| compound | symmetry | system | theory | remark | result | experiment |
|---|---|---|---|---|---|---|
| Al₂NP | Pmc2₁, #26 | - | r2SCAN meta-GGA | - | volume 14.7 Å³/atom | - |
| Cu₂NiPt | C2/m, #12 | at a pressure of 1.5 GPa | DFT (PBE) | - | longest distance from Ni to its first shell of neighbours 2.668 Å; change in volume -0.799 % | - |
| Al₁₀MoW | P312, #149 | - | EAM (force field) | - | shear modulus (Hill average) 20.64 GPa; Young's modulus (Hill average) 56.32 GPa; elastic constant C11 106.8 GPa; elastic constant C12 60.80 GPa; elastic constant C13 45.21 GPa; elastic constant C33 106.8 GPa | - |
| Au₃Li | I4/mmm, #139 | +2.25% biaxial strain in (001), no Poisson relaxation | PET-MAD-S 1.6 (machine-learned potential) | - | energy relative to the unstrained cell 9.336 meV/atom; mean in-plane stress, positive in tension 3.838 GPa | - |
| CrWN₂ | P3̄m1, #164 | keeping the WMoN₂ lattice | DFT (PBE) | - | density of states within about 0.2 eV of the Fermi level 0.719 states/eV per atom; mean Fermi velocity 3.241 10⁵ m/s; spin polarisation near the Fermi level 45.32 %; largest spin moment on one atom 1.357 μB | - |
| PdLi₃ | I4/mmm, #139 | - | DFT (PBEsol) | - | density 3.723 g/cm³; mean distance to the nearest neighbour 2.666 Å; lattice constant a 4.033 Å; mean distance from the Pd site to its 12 nearest neighbours 2.728 Å | - |
| Ru₂SrBaO₆ | Amm2, #38 | +1% uniaxial strain parallel to [100] | DFT (PBE) | - | lattice constant a 7.607 Å; lattice constant b 3.276 Å; lattice constant c 10.41 Å; density 6.695 g/cm³; mean distance to the nearest neighbour 2.135 Å; shortest distance from O to its first shell of neighbours 1.965 Å | - |
| Nb₂Ti₃N₅ | R3̄m, #166 | - | PET-OMat-S (machine-learned potential) | - | volume 10.2 Å³/atom | - |
| NaBiO3 | C2/m | - | SevenNet-0 (machine-learned potential) | - | volume 15.8 Å³/atom | NaBiO3 (R-3): volume 14.31 Å³/atom (diffraction) |
| hafnium disulphide | - | two-dimensional crystal, uniaxial strain of +2% parallel to the shortest primitive vector | HSEsol | - | ionization energy 7.03 eV | - |
| W₃Ti₃C₂N₄ | P3m1, #156 | - | TPSS | doubtful | density of states within about 0.4 eV of the Fermi level 0.400 states/eV per atom | - |
| TaNbW5Mo | R3m | +1.6% biaxial strain in the (0001) plane | r2SCAN meta-GGA | - | strain normal to the (0001) plane -1.338 % | - |
| Cd₂Pb₃S₃Se₂ | R3m, #160 | - | DFT (PBE) | - | lattice constant a 4.158 Å; lattice constant c 51.11 Å; density 7.165 g/cm³; mean distance to the nearest neighbour 2.907 Å | - |
| GaAuBr₄ | C2/m, #12 | keeping the AuInBr₄ lattice | LDA (VWN) | - | calculated smallest direct gap 0.296 eV | - |
| wurtzite gallium(III) nitride | P6₃mc, #186 | - | LAK | - | volume 11.8 Å³/atom | volume 11.52 Å³/atom (diffraction) |
| iridium sesquiselenide | Pbcn, #60 | biaxially strained by -1.5% in the (001) plane | DFT (PBEsol) | - | volume 17.8 Å³/atom | - |
| MgCdGe₂O₆ | R3, #146 | - | DFT (PBE) | - | volume 10.9 Å³/atom | - |
| HfZr2Ti3N6 | C2/m | -1% biaxial strain in the (001) plane | BLYP | - | density of states within about 0.4 eV of the Fermi level 0.432 states/eV per atom | - |
| ZrSSe | - | two-dimensional crystal | r2SCAN meta-GGA | doubtful | mean electron mass 0.49 m_e | - |
| Sr4As2O | I4/mmm | - | LAK | doubtful: it includes the strain energy of another functional's geometry | energy of formation -1.78 eV/atom | - |
| AlSc₂YN₄ | I4/mmm, #139 | - | DFT (PBEsol) | - | density 4.757 g/cm³; mean distance to the nearest neighbour 2.140 Å; lattice constant a 4.565 Å; lattice constant c 8.770 Å; mean distance from the Al site to its 6 nearest neighbours 2.196 Å | - |
| V₂CoP₄O₁₄ | P1̄, #2 | - | r2SCAN meta-GGA | - | net moment 0.05 μB/atom | - |
| Si2GeSn | P-4m2 | +0.5% biaxial strain in the (110) plane | DFT (PBEsol) | - | volume 24.2 Å³/atom | - |
| NbCu | Cmcm, #63 | - | PET-MAD-S 1.6 (machine-learned potential) | - | energy of formation 0.07 eV/atom | - |
| AlAgTe₂O₈ | P2/c, #13 | - | PET-MAD-S 1.6 (machine-learned potential) | - | bulk modulus 121 GPa | - |
| CuAgO₄ | Amm2, #38 | at a pressure of 5 GPa | DFT (PBE) | - | density of states within about 0.2 eV of the Fermi level 0.702 states/eV per atom | - |
| ZnMg₂O₃ | P3̄m1, #164 | - | PBE0 | - | calculated smallest direct gap 4.808 eV | - |
| Pt₄YLaGe₄ | P4mm, #99 | - | DFT (PBEsol) | - | density 11.59 g/cm³; mean distance to the nearest neighbour 2.628 Å; lattice constant a 4.321 Å; lattice constant c 9.969 Å; mean distance from the Ge site to its first shell of neighbours 2.501 Å | - |
| AlIn₇P₇As | Pm, #6 | biaxially strained by +1% in the (001) plane | r2SCAN meta-GGA | - | mean electron mass 0.08 m_e | - |
| GaInO₃ | R3c, #161 | - | DFT (PBEsol) | - | hole mass (harmonic mean over directions) 1.512 m_e | - |
| Na₂PO₈Br | P3, #143 | keeping the Na₂PO₈Cl lattice | DFT (PBEsol) | doubtful | mean distance from the Br site to its 4 nearest neighbours 1.634 Å | - |
| SrKCl₃ | P4/mbm, #127 | - | PET-OMAD-S (machine-learned potential) | - | elastic constant C44 7.86 GPa; Poisson's ratio (Hill average) 0.322 | - |